DFT results

Formula  Symmetry  Case  experiment  Method  Remark  Result
HfNbVSi6  P2  -  -  rev-vdW-DF2  -  DOS within ~0.2 eV of EF 0.275 states/eV per atom
SnPtS₄  -  two-dimensional structure, uniaxially strained by +1% along a shortest lattice vector  -  r2SCAN  -  E_vac − E_CBM 4.96 eV
BaCaTi₂O₆  Pmm2, #25  uniaxial strain ∥ [010]: +4.5%  -  LDA  -  theoretical bandgap 1.79 eV
MgSiSb₂  Pna2₁, #33  -  -  PBE  -  D_calc 3.961 g/cm3; mean nearest-neighbour distance 2.654 angstrom; lattice constant a 7.560 angstrom; cell parameter along the b axis 9.027 angstrom; unit cell dimension c 7.271 angstrom; ⟨dNN⟩ (Sb site, 4-fold coordination) 2.727 angstrom
CdNi₃O₄  C2/m, #12  -  -  PBEsol  -  formation enthalpy -0.67 eV atom⁻¹
Y₂Re₄SnGeC₂  Amm2, #38  -  -  PBE  -  DOS within ~0.2 eV of EF 0.644 states/eV per atom
WHfO₄  Cmmm, #65  -  -  PET-OMat-S (machine-learned potential)  doubtful: it relaxed to a cell whose proportions differ from the given one's by over 8%  wavenumber of the lowest-lying optical phonon at the Brillouin zone centre (negative if imaginary) -387.3 cm^-1
Ba2CuTeSe6  I4/m  at 1.5 GPa  -  r2SCAN  -  volume change -3.230 %
K₂PdC₂  P-3m1, #164  -0.75% isotropic strain within the (10-10) plane  unstrained K2PdC2 (P-3m1): c = 5.287 Å (295 K, synchrotron powder diffraction)  PBEsol  -  unit cell dimension c 5.185 angstrom; D_calc 2.978 g/cm3; mean nearest-neighbour distance 2.088 angstrom; min. C–1NN distance 1.269 angstrom; longest C bond length in the first coordination shell 1.269 angstrom; out-of-plane strain normal to (10-10) 0.671 %
YAlS₃  R-3c, #167  at p = 2.5 GPa  -  PW91  -  atomic volume 19.1 Å³/atom
ordered Sn₀.₂Si₀.₈  R3m, #160  -  -  GFN1-xTB (tight binding)  -  atomic volume 23.7 Å³/atom
W₃GaN  Pm-3m, #221  -  -  PBEsol  -  lattice constant a 4.084 angstrom; D_calc 15.49 g/cm3; mean nearest-neighbour distance 2.211 angstrom; min. N–1NN distance 2.042 angstrom; longest N bond length in the first coordination shell 2.042 angstrom
GaSc₂N₃  P3m1, #156  -  -  PBE  -  average electron effective mass 0.25 m₀
WSiC2  R3m  -  -  PET-MAD-S 1.6 (machine-learned potential)  -  wavenumber of the lowest-lying optical phonon at the Brillouin zone centre (negative if imaginary) 174.6 cm^-1
Ti₂MnRu  P4/mmm, #123  -  -  PBE  -  net magnetic moment μ 0.11 μ_B/atom
PtNiSn₂  P-3m1, #164  -  -  PBEsol  doubtful: it includes the strain energy of another functional's geometry  formation enthalpy -0.46 eV atom⁻¹
CrTi₆C₄Nb  P-6m2, #187  -  -  PBEsol  -  electron spin polarization in an energy window around EF 3.04 %
Ta₂WRu  P4/mmm, #123  uniaxial strain ∥ [110]: -1.5%  -  PBEsol  -  lattice constant a 3.161 angstrom; unit cell dimension c 6.377 angstrom; D_calc 16.86 g/cm3; mean nearest-neighbour distance 2.724 angstrom; min. Ta–1NN distance 2.723 angstrom; longest Ta bond length in the first coordination shell 2.768 angstrom
BN  Fmm2, #42  at p = 1 GPa  BN (hexagonal, P63/mmc) at ambient pressure: band gap 5.9 eV (direct)  LDA  -  theoretical bandgap 3.11 eV
MoTe₂  -  two-dimensional structure, -1.6% in-plane uniaxial strain perpendicular to the shortest lattice vector  -  LDA  without LO-TO splitting  highest phonon wavenumber at q = 0 (without LO–TO splitting) 296 cm^-1
YAlO₃  R3m, #160  -  YAlO3 (perovskite, Pnma): formation enthalpy -1813.4 kJ/mol (298 K)  MACE-MPA-0 (machine-learned potential)  -  formation enthalpy -3.34 eV atom⁻¹
CrVO₄  P-42₁m, #113  -2.4% isotropic strain within the (100) plane  -  PET-OMat-S (machine-learned potential)  -  E_strained − E_unstrained 9.832 meV/atom; direction-averaged in-plane stress σip (positive for tension) -6.361 GPa
ScTlS2  P63/mmc  +2.4% biaxial strain in the (10-10) plane, other dimensions held  -  PET-OMat-S (machine-learned potential)  -  E_strained − E_unstrained 9.947 meV/atom; direction-averaged in-plane stress σip (positive for tension) 2.643 GPa
TaW₂N₃  P-62c, #190  under biaxial strain of +2.4% in the (0001) plane, other dimensions fixed  -  PBEsol  -  DOS within ~0.4 eV of EF 0.474 states/eV per atom; E_strained − E_unstrained 30.93 meV/atom; direction-averaged in-plane stress σip (positive for tension) 19.34 GPa
2H-SnS₂  -  -  highest zone-centre phonon 339 cm⁻¹ (single crystal, room-temperature far-infrared reflectivity)  PBE+D3(BJ)  without LO-TO splitting  highest phonon wavenumber at q = 0 (without LO–TO splitting) 335 cm^-1
4H-ZnS  -  under biaxial strain of +1.6% in the (10-10) plane, other dimensions fixed  -  Stillinger-Weber (force field)  -  E_strained − E_unstrained 4.920 meV/atom; direction-averaged in-plane stress σip (positive for tension) 2.378 GPa
Te₂P₂O₉  Cc, #9  uniaxial strain ∥ [100]: +1%  -  PBE  -  directionally averaged hole effective mass (harmonic mean) 2.448 m₀
Zn₂SnS₂Se  Imm2, #44  -  -  PBE  -  DOS within ~0.2 eV of EF 0.202 states/eV per atom
In₂GaAlO₆  R3, #146  -  -  r2SCAN  -  formation enthalpy -2.22 eV atom⁻¹
ordered W₀.₂₅Mo₀.₇₅Te₂  Imm2, #44  uniaxial strain ∥ [001]: +0.75%  -  rVV10  -  lattice constant a 3.593 angstrom; cell parameter along the b axis 28.41 angstrom; unit cell dimension c 6.280 angstrom; D_calc 7.734 g/cm3; mean nearest-neighbour distance 2.766 angstrom; min. W–1NN distance 2.769 angstrom
Ba₂LaNbO₆  C2/m, #12  under biaxial strain of -3% in the (100) plane, other dimensions fixed  -  PBEsol  -  mean nearest-neighbour distance 2.129 angstrom; min. La–1NN distance 2.289 angstrom; longest La bond length in the first coordination shell 2.377 angstrom
α-CsCl  -  -  band gap 8.1 eV  B3PW91  -  theoretical direct gap Eg,dir 7.132 eV